DFT results

formula, symmetry, system, method, remark, result, measured
YTaN2O, Pmc21, "(010) surface, 10.9 Å thick film", vdW-DF-C09, -, calculated minimum vertical band gap 1.984 eV, "bulk YTaN2O (alloy, Pnma): band gap = 2.1 eV (diffuse reflectance)"
HgZn2Te3, I-4m2, -, LDA, -, calculated minimum vertical band gap 0.198 eV, -
Sn3Se3S, P21/m, "atomically thin sheet, 1 ML", HSE06, -, calculated minimum vertical band gap 1.217 eV, -
CaMg5As4, P-3m1, "(11-20) surface, 8.6 Å thick film", PBEsol, -, calculated minimum vertical band gap 0.829 eV, -
Cs2ThI6, P-3m1, "(0001) surface, 13.7 Å thick film", HISS, -, calculated minimum vertical band gap 4.480 eV, -
In5N2P3, Cm, "(010) surface, 7.8 Å thick film", HSE06, -, calculated minimum vertical band gap 1.629 eV, -
Ga2AsSb, Pmn21, "(110) surface, 8.1 Å thick film", HISS, -, calculated minimum vertical band gap 1.392 eV, "bulk GaAs0.5Sb0.5 (alloy, F-43m): band gap = 0.81 eV"
Rb2OsO4, I-42m, "(101) surface, 15.2 Å thick film", HSE06, -, calculated minimum vertical band gap 2.463 eV, -
RbSnCl2I, P-1, "(110) surface, 18.4 Å thick film", HSE06, -, calculated minimum vertical band gap 3.448 eV, -
NaCuZrTe3, Pnma, "(100) surface, 14.7 Å thick film", HSE06, -, calculated minimum vertical band gap 0.586 eV, -
BiSb3SeTe5, Cm, "atomically thin sheet, 2-layer stack", HSE06@PBE, -, calculated minimum vertical band gap 0.742 eV, -
YGaI4, C2/m, "sheet, 3 layers", HSE06, -, calculated minimum vertical band gap 1.941 eV; directionally averaged hole effective mass (harmonic mean) 0.488 m_0, -
HgZn2Se3, Cc, "(010) surface, 6.2 Å thick film", r²SCAN+rVV10, -, calculated minimum vertical band gap 1.729 eV, -
PdSnSe4, P2/m, "atomically thin sheet, 3-layer stack", HSE06+D3(BJ), -, calculated minimum vertical band gap 0.916 eV, -
Sn2Mo2S5Se3, Cm, "atomically thin sheet, 1 ML", HSE06+D3, -, calculated minimum vertical band gap 0.986 eV, -
MgZn2Te3, I-4m2, -, HISS, -, calculated minimum vertical band gap 2.759 eV, -
La3NPBi, P21/m, "(010) surface, 6.5 Å thick film", r²SCAN+SOC, doubtful: the gap is so narrow that the bands may be crossed or inverted, calculated minimum vertical band gap 0.212 eV, -
CeSiO4, I41/amd, -, HSE06, -, calculated minimum vertical band gap 3.376 eV, -
Al5P4As, Cm, "(010) surface, 3.9 Å thick film", HISS, -, calculated minimum vertical band gap 3.379 eV, -
SrCa2Te3, Immm, "(001) surface, 6.8 Å thick film", PBEsol, -, calculated minimum vertical band gap 0.791 eV, -
MgCdTe2, Pmc21, -, HSE06, -, calculated minimum vertical band gap 2.358 eV, -
Lu2Te3, Fddd, "(010) surface, 11.9 Å thick film", HSE06, -, calculated minimum vertical band gap 1.566 eV, -
HgSbP, P3m1, "(11-20) surface, 5.8 Å thick film", N12-SX, -, calculated minimum vertical band gap 1.208 eV, -
HgZn2S3, P3m1, "(11-20) surface, 3.9 Å thick film", HISS, -, calculated minimum vertical band gap 3.548 eV, -
PbSnSSe, Pm, "atomically thin sheet, 2-layer stack", HSE06, -, calculated minimum vertical band gap 0.684 eV, -
In2GaPSb2, I-4m2, "(100) surface, 4.4 Å thick film", HSE06, -, calculated minimum vertical band gap 1.369 eV, -
Ca2TeCl2, P-3m1, -, PBEsol, -, calculated minimum vertical band gap 3.185 eV, -
SnGe3S2Se2, R3m, "(11-20) surface, 3.9 Å film", HSE06, -, calculated minimum vertical band gap 1.724 eV, -
LaBrI2, P21/m, -, HSE06, -, calculated minimum vertical band gap 3.456 eV, -
BeGeN2, Pna21, "(010) surface, 14.8 Å thick film", vdW-DF2, -, calculated minimum vertical band gap 2.652 eV, "bulk BeGeN2 (Pmc21): band gap = 4.9 eV (powder, diffuse reflectance)"
LiAs, P21/c, -, HSE06, -, calculated minimum vertical band gap 1.159 eV, -
LiAgC2, P-6m2, "(11-20) surface, 7.5 Å thick film", HSE06, -, calculated minimum vertical band gap 2.475 eV, -